We ran PBEsol+SOC on ScCuCoGa (F-43m) and found that its DOS within ~0.2 eV of E_F is 0.751 states/eV per atom.
We ran DFT-LDA on TaCuNi (P63/mmc) and found that its DOS within ~0.2 eV of E_F is 0.732 states/eV per atom.
We ran OFR2 on hexagonal CrSe (P63/mmc) (remark: not the ground state) and found that its DOS within ~0.2 eV of E_F is 0.448 states/eV per atom, its average electron speed at the Fermi level is 3.263 10⁵ m/s, its spin polarization near the Fermi level is 50.83 % and its largest local magnetic moment (spin contribution) is 3.738 μ_B. Experiment gives it an ordered moment of 2.9 μB (powder, for Cr, in the basal plane, neutron diffraction).
We ran GGA-PBEsol on MgZrPtAg (F-43m) and found that its DOS within ~0.2 eV of E_F is 0.687 states/eV per atom, its average electron speed at the Fermi level is 4.213 10⁵ m/s, its isotropic shear modulus μ (Hill approximation) is 38.07 GPa, its isotropic Young's modulus in the Voigt–Reuss–Hill (VRH) scheme is 104.3 GPa, its elastic modulus C11 is 165.0 GPa and its elastic modulus C12 is 118.7 GPa.
We ran HSE06 hybrid DFT on cubic ScAgZn2 (F-43m) and found that its DOS within ~0.2 eV of E_F is 0.351 states/eV per atom, its average electron speed at the Fermi level is 7.120 10⁵ m/s, its isotropic shear modulus μ (Hill approximation) is 30.06 GPa, its isotropic Young's modulus in the Voigt–Reuss–Hill (VRH) scheme is 80.76 GPa, its elastic modulus C11 is 103.2 GPa and its elastic modulus C12 is 77.37 GPa.
We ran r2SCAN+SOC on monoclinic SrRu2S4O2 (C2) (+2% biaxial (001) strain at constant perpendicular cell length) and found that its DOS within ~0.2 eV of E_F is 0.463 states/eV per atom, its energy difference ΔE with respect to the unstrained lattice is 9.621 meV per atom and its average in-plane stress (tensile positive) is 3.910 GPa.
When Mg3Y3RhSi2 (P-62m) is calculated with HSE12s, the DOS within ~0.2 eV of E_F is 0.411 states/eV per atom.
We ran GGA-PBEsol on rhombohedral BaMg2Cu (R3m) and found that its DOS within ~0.2 eV of E_F is 0.662 states/eV per atom, its average electron speed at the Fermi level is 4.773 10⁵ m/s, its isotropic shear modulus μ (Hill approximation) is 11.63 GPa, its isotropic Young's modulus in the Voigt–Reuss–Hill (VRH) scheme is 30.49 GPa, its elastic modulus C11 is 52.53 GPa and its elastic modulus C12 is 28.55 GPa.
We ran GGA-PBEsol on orthorhombic Nb5Ni (Cmmm) (biaxially strained by -1% in the (001) plane) and found that its DOS within ~0.2 eV of E_F is 0.968 states/eV per atom, its energy difference ΔE with respect to the unstrained lattice is 2.871 meV per atom and its average in-plane stress (tensile positive) is -2.750 GPa.
When Mg2Pd3Zn (P4/mmm) is calculated with optB88-vdW, the DOS within ~0.2 eV of E_F is 0.329 states/eV per atom.
We ran DFT-LDA on cubic IrCd2 (Fm-3m) and found that its DOS within ~0.2 eV of E_F is 0.378 states/eV per atom and its average electron speed at the Fermi level is 6.683 10⁵ m/s.
When rhombohedral HfTiBS (R3m) is calculated with DFT-LDA, the DOS within ~0.2 eV of E_F is 0.472 states/eV per atom and the average electron speed at the Fermi level is 3.729 10⁵ m/s.
We ran HSE06 hybrid DFT on tetragonal ZrHfRu (I4mm) and found that its DOS within ~0.2 eV of E_F is 0.728 states/eV per atom and its average electron speed at the Fermi level is 4.252 10⁵ m/s.
We ran r2SCAN+SOC on orthorhombic Nb2Pd3 (Immm) (+3% [010] uniaxial strain) and found that its DOS within ~0.2 eV of E_F is 0.703 states/eV per atom, its energy difference ΔE with respect to the unstrained lattice is 7.067 meV per atom and its uniaxial stress (tension positive) is 4.831 GPa.
When tetragonal CuInSb (P4/nmm) (lattice parameters set to AuInSb values) is calculated with rSCAN, the DOS within ~0.2 eV of E_F is 0.475 states/eV per atom.
When tetragonal CuRh2Zn (I-4m2) (lattice parameters set to IrRh2Zn values) is calculated with HSE06 hybrid DFT, the DOS within ~0.2 eV of E_F is 0.295 states/eV per atom, the spin polarization near the Fermi level is -1.94 % and the largest local magnetic moment (spin contribution) is 0.701 μ_B.